Simulation summary

Fe1 Li1 O8 S2 (space group C2/m, No. 12), at 4 GPa | PBE | largest local magnetic moment (spin contribution): 3.954 μB; vs expt.: Fe1 Li1 O8 S2 (P21/c) at ambient pressure: ordered moment 4.33 μB (for Fe, 1.85 K, neutron powder diffraction)
vanadium diselenide (VSe₂) (space group P3̄m1, No. 164) | HSE06 (remark: not the ground state) | largest local magnetic moment (spin contribution): 1.489 μB
In1 Ni2 O6 Sb1 (space group R3, No. 146), +2% biaxial strain in the (0001) plane, other dimensions held | r²SCAN | largest local magnetic moment (spin contribution): 1.617 μB; vs expt.: unstrained In1 Ni2 O6 Sb1 (trigonal corundum-related Ni3TeO6 type, R3): ordered moment 1.89 μB (for Ni, 1.7 K, neutron powder diffraction)
Li1 Nb1 Ni1 O4 (space group P4₃22, No. 95) | r²SCAN | largest local magnetic moment (spin contribution): 1.680 μB
O4 Ru1 Ta1 (space group P2₁/c, No. 14) | PBEsol | largest local magnetic moment (spin contribution): 0.466 μB
F2 Fe1 O2 Sb1 (space group C2/c, No. 15), at 8 GPa | r²SCAN | largest local magnetic moment (spin contribution): 4.146 μB
Rb2KFeF6 (space group Fm-3m), on the lattice of Rb2KScF6 | r²SCAN | largest local magnetic moment (spin contribution): 4.269 μB
Mn1 Na1 O5 Ta1 (space group C2/c, No. 15) | PBE+U | largest local magnetic moment (spin contribution): 3.020 μB
Mn1 Ni4 O8 Zn1 (space group F4̄3m, No. 216) | r²SCAN | largest local magnetic moment (spin contribution): 3.850 μB
Eu2 O9 Sr1 Ti3 (space group P6₃/mmc, No. 194) | PBE+U | largest local magnetic moment (spin contribution): 6.700 μB
rhombohedral bismuth ferrite | PBE+U | largest local magnetic moment (spin contribution): 4.124 μB; vs expt.: ordered moment 3.8 μB (for Fe, approximate)
HgV2P4O14 (space group P-1) | PBE | largest local magnetic moment (spin contribution): 1.394 μB
manganese sulfide (MnS) (space group R3̄m, No. 166), -0.8% uniaxial strain along [0001] | revPBE+U | largest local magnetic moment (spin contribution): 4.513 μB; vs expt.: unstrained MnS (α, Fm-3m): ordered moment 5 μB (for Mn, low temperature, neutron diffraction)
Cl6 Mn1 Ti1, 2D slab, -1.2% biaxial strain in its plane | PBE+D2 | largest local magnetic moment (spin contribution): 4.179 μB
F4 Ni1 O4 V3 (space group Ama2, No. 40) | r²SCAN | largest local magnetic moment (spin contribution): 1.830 μB
Fe2 O6 Ru1 Ti1 (space group R3, No. 146) | PBE | largest local magnetic moment (spin contribution): 3.617 μB